With GGA-PBE, we obtain for LiGaS<sub>2</sub> (lithium gallium disulfide) [R3m] a θ<sub>D</sub> from elastic constants of 273.2 K.
With PET-OMat-S (machine-learned potential), we obtain for Ca2TiSiO6 [Fm-3m] (-1.2% uniaxial strain along [001]) a cell volume per atom of 10 Å³ per atom. In the lab, unstrained Ca2TiSiO6 (Fm-3m) shows a volume of 10.17 Å³/atom (diffraction).
With PET-OMAD-S (machine-learned potential), we obtain for low kalsilite (AlKSiO<sub>4</sub>) (-2% isotropic strain within the (11-20) plane) a cell volume per atom of 14 Å³ per atom. Experimentally, unstrained AlKSiO4 (P63) has a volume of 14.35 Å³/atom (diffraction).
With MACE-MPA-0 (machine-learned potential), we obtain for CdZnTi2O6 [R3] (-0.5% biaxial strain in the (0001) plane) a cell volume per atom of 11 Å³ per atom.
With PBE0@PBE, we obtain for AlB3P4 [Imm2] a calculated smallest direct gap of 1.766 eV.
With GFN1-xTB (tight binding), we obtain for GaAl<sub>2</sub>As<sub>3</sub> [I-4m2] (+1% isotropic strain within the (110) plane) an energy relative to the unstrained structure of 1.100 meV per atom and an average in-plane stress (tensile positive) of 0.769 GPa.
Calculations on Zn<sub>4</sub>CdMg<sub>3</sub>O<sub>8</sub> [Pm] (-1.2% isotropic strain within the (001) plane) with r²SCAN yield a maximum first-shell Cd–neighbour separation r<sub>max</sub> of 2.236 Å and a lattice strain perpendicular to the (001) planes of 1.376 %.
With PBE+D3(BJ), we obtain for W4S5Se3 [Cm] (+3% biaxial strain in the (100) plane) a maximum first-shell W–neighbour separation r<sub>max</sub> of 2.559 Å and a lattice strain perpendicular to the (100) planes of -1.009 %.
Calculations on a sheet of CaZnCl4 with PBE+D3(BJ) yield an EA of 3.9 eV.
Calculations on WAlCP [P3m1] with GGA-PBEsol yield a ρ<sub>calc</sub> of 7.027 g/cm³, an average nearest-neighbor distance of 2.103 Å, a lattice parameter along the a axis of 3.584 Å, a unit cell dimension c of 5.393 Å and an average of the 4 shortest interatomic distances from the P site of 2.334 Å.
Calculations on Ni<sub>2</sub>GeSi [Pmm2] (+2% isotropic strain within the (001) plane) with SCAN yield a calculated band gap E<sub>g</sub> of 0.0 eV.
Calculations on PbHgSe2 [P3m1] with GLLB-SC yield an electron band mass of 0.17 m0.
With GGA-PBEsol, we obtain for Pb<sub>2</sub>TeS [R-3m] (under uniaxial strain of +1% in the [11-20] direction) an average lateral strain of -0.331 %.
With r²SCAN, we obtain for LaRu3GeSi [P63/mmc] a mean density of states in a window of roughly ±0.4 eV centred on E<sub>F</sub> of 0.804 states/eV per atom.
Calculations on Ge<sub>2</sub>STe [Cm] (under uniaxial strain of -4.5% in the [010] direction) with WC yield a calculated band gap E<sub>g</sub> of 0.0 eV.
Calculations on NiTlCs<sub>2</sub>F<sub>6</sub> [Fm-3m] with GGA-PBEsol yield a cell volume per atom of 18 Å³ per atom.
With PBEsol+D3(BJ), we obtain for Cd<sub>3</sub>Se<sub>2</sub>Te [P3m1] (+2% isotropic strain within the (0001) plane) an energy relative to the unstrained structure of 5.616 meV per atom and an average in-plane stress (tensile positive) of 1.619 GPa.
With GGA-PBE, we obtain for monoclinic ZrO2 [P21/c] (at 7.5 GPa) an enthalpy difference with respect to the P42/nmc structure of -15.99 meV per atom.
Calculations on Na2In2O3Se [Imm2] with MACE-MPA-0 (machine-learned potential) (remark: without LO-TO splitting) yield a highest optical phonon frequency at Γ of 453 cm⁻¹.
With PBE+U, we obtain for InPd<sub>2</sub>Gd<sub>2</sub> [P4/mbm] a magnetization M of 0.0 μ_B/atom.
With r²SCAN, we obtain for MoZr<sub>2</sub>TaB<sub>8</sub> [Pmmm] a mean density of states in a window of roughly ±0.4 eV centred on E<sub>F</sub> of 0.272 states/eV per atom.
With PET-OMat-S (machine-learned potential), we obtain for rocksalt indium mononitride (remark: without LO-TO splitting) a highest optical phonon frequency at Γ of 257 cm⁻¹. When InN (F-43m) is measured, the highest zone-centre phonon is 457 cm⁻¹ (film, Raman scattering).
Calculations on ZnCdTe<sub>2</sub> [R3m] (+2% biaxial strain parallel to (0001), zero out-of-plane strain) with GGA-PBE yield an average nearest-neighbor distance of 2.756 Å, a shortest center-to-vertex distance in the Zn coordination polyhedron of 2.693 Å and a maximum first-shell Zn–neighbour separation r<sub>max</sub> of 2.781 Å.
Calculations on MoWSeTe<sub>3</sub> [P3m1] (+1.5% [11-20]/[1-100] shear strain) with rev-vdW-DF2 yield a calculated band gap E<sub>g</sub> of 0.6 eV.
Calculations on GeGaSbTe<sub>4</sub> [R3m] with rVV10 yield a ρ<sub>calc</sub> of 6.104 g/cm³, an average nearest-neighbor distance of 2.924 Å, a lattice parameter along the a axis of 4.186 Å, a unit cell dimension c of 41.65 Å and an average of the 6 shortest interatomic distances from the Ga site of 2.991 Å.
With GGA-PBEsol, we obtain for PtTe [R-3m] (remark: doubtful: it includes the strain energy of another functional's geometry) an E<sub>f</sub> of -0.3 eV per atom.
Calculations on Ba<sub>3</sub>WO<sub>6</sub> (tribarium tungstate) [R-3] (-0.8% isotropic strain within the (0001) plane) with PBE0@PBE yield a calculated smallest direct gap of 5.487 eV.
With GGA-PBE, we obtain for VCr<sub>4</sub>CuS<sub>8</sub> [F-43m] (-3% isotropic strain within the (001) plane) (remark: not the ground state) a magnetization M of 0.7 μ_B/atom.
Calculations on Hf<sub>2</sub>SrBaO<sub>6</sub> [Imm2] (+2.25% [100]/[010] shear strain) with MS2 yield a calculated smallest direct gap of 4.054 eV.
Calculations on Li<sub>6</sub>AsO<sub>5</sub>Cl [F-43m] (+2.25% biaxial strain parallel to (001), zero out-of-plane strain) with GGA-PBE yield a calculated smallest direct gap of 3.695 eV.
Calculations on TiMo<sub>3</sub> [Pm-3n] with EAM (force field) yield an aggregate compressional wave velocity V<sub>P</sub> of 6.625 km/s, a polycrystalline transverse sound velocity of 3.597 km/s and a θ<sub>D</sub> from elastic constants of 470.7 K.
With GGA-PBEsol, we obtain for CuLiSb [P6<sub>3</sub>mc] a ρ<sub>calc</sub> of 6.121 g/cm³, an average nearest-neighbor distance of 2.636 Å, a lattice parameter along the a axis of 4.362 Å, a unit cell dimension c of 6.329 Å and an average of the 7 shortest interatomic distances from the Cu site of 2.669 Å.